{"compound": "baddeleyite-type tantalum oxide nitride", "method": "G0W0 with spin-orbit coupling", "computed band-gap energy [eV]": 3.05, "measured": "band gap 2.5 eV (approximate value)"}
{"compound": "Al31As24MoSb8", "space_group": "No. 8", "method": "HSEsol", "computed band-gap energy [eV]": 0.51}
{"compound": "BaLa2S5Zn", "space_group": "No. 140", "method": "HSE06", "computed band-gap energy [eV]": 2.30}
{"compound": "ε-silver vanadium oxide", "method": "DD-r²SCANH with spin-orbit coupling", "computed band-gap energy [eV]": 1.98, "measured": "Ag2V4O11 (C2/m): band gap 2.0 eV (nanostructure, diffuse reflectance)"}
{"compound": "AsO3Sc", "space_group": "No. 62", "method": "HSE06", "computed band-gap energy [eV]": 3.25}
{"compound": "NaScTiO4", "space_group": "Pmc21", "method": "DD-r²SCANH", "computed band-gap energy [eV]": 5.02}
{"compound": "N4SrZr3", "space_group": "No. 139", "method": "r2SCAN", "computed band-gap energy [eV]": 0.00}
{"compound": "F20O5Te4W", "space_group": "No. 2", "method": "DD-r²SCANH with spin-orbit coupling", "computed band-gap energy [eV]": 8.32}
{"compound": "Mg2ZnS3", "space_group": "Cc", "method": "DD-RSH-CAM with spin-orbit coupling", "computed band-gap energy [eV]": 5.04}
{"compound": "SrSiP2", "space_group": "C2/c", "method": "r2SCAN", "computed band-gap energy [eV]": 1.15}
{"compound": "CdP2Rb4", "space_group": "No. 166", "method": "HSE06", "computed band-gap energy [eV]": 1.33}
{"compound": "Ag2SiF6", "space_group": "C2/m", "method": "G0W0 with spin-orbit coupling", "computed band-gap energy [eV]": 6.04}
{"compound": "Bi8MoNi8Pr7", "space_group": "No. 216", "method": "HSE06", "remark": "4f levels left out", "computed band-gap energy [eV]": 0.00}
{"compound": "Cu2TiSe3", "space_group": "C2/m", "method": "r²SCANh", "computed band-gap energy [eV]": 0.89}
{"compound": "alpha-titanium sesquioxide", "method": "HSE06 with spin-orbit coupling", "computed band-gap energy [eV]": 0.40, "measured": "band gap 0.1 eV"}
{"compound": "AlHSiSr", "space_group": "No. 156", "method": "HSE06", "computed band-gap energy [eV]": 1.14, "measured": "optical gap 0.63 eV (at an unstated temperature, by optical absorption)"}
{"compound": "γ-Ti3O5", "space_group": "C2/c", "method": "HSE06", "computed band-gap energy [eV]": 0.67, "measured": "Ti3O5 (C2/m): band gap 0.3 eV (single crystal, 295 K, onset of optical conductivity from polarized reflectivity)"}
{"compound": "double perovskite LaMgNaO6W", "space_group": "No. 12", "method": "HSE06", "computed band-gap energy [eV]": 4.68}
{"compound": "BeP16Sr16Zn7", "space_group": "No. 1", "method": "r2SCAN", "computed band-gap energy [eV]": 0.58}
{"compound": "As8In7MnS32", "space_group": "No. 82", "method": "r²SCANh", "computed band-gap energy [eV]": 1.26}
{"compound": "F5RbSb", "space_group": "No. 1", "method": "G0W0 with spin-orbit coupling", "computed band-gap energy [eV]": 7.26}
{"compound": "F5SrTb", "space_group": "No. 15", "method": "HSE06", "remark": "4f levels left out", "computed band-gap energy [eV]": 9.43}
{"compound": "CuNaSe2", "space_group": "No. 14", "method": "HSE06", "computed band-gap energy [eV]": 1.21}
{"compound": "Pt4SeS3", "space_group": "P-4m2", "method": "DD-r²SCANH with spin-orbit coupling", "computed band-gap energy [eV]": 1.06}
{"compound": "CuFSeSr", "space_group": "No. 129", "method": "HSE06", "computed band-gap energy [eV]": 2.49, "measured": "CuFSeSr (P4/nmm): band gap 2.8 eV (film, UV-vis-NIR optical transmission)"}
{"compound": "Ga4GeSb2Se", "space_group": "No. 121", "method": "r2SCAN", "computed band-gap energy [eV]": 0.31}
{"compound": "LaPd2O4", "space_group": "I41/a", "method": "r2SCAN", "computed band-gap energy [eV]": 0.00}
{"compound": "Ti3O3N2", "space_group": "Cmcm", "method": "HSE06", "computed band-gap energy [eV]": 2.73}
{"compound": "Li60Ta11VO60", "space_group": "C2/m", "method": "HSE06", "computed band-gap energy [eV]": 3.46}
{"compound": "Mg2Te3Zn", "space_group": "No. 9", "method": "DD-r²SCANH with spin-orbit coupling", "computed band-gap energy [eV]": 3.26}
{"compound": "Ag2KTe2", "space_group": "No. 11", "method": "r²SCAN+rVV10", "computed band-gap energy [eV]": 0.00}
{"compound": "KLuSe3Zn", "space_group": "No. 63", "method": "r2SCAN", "computed band-gap energy [eV]": 2.64}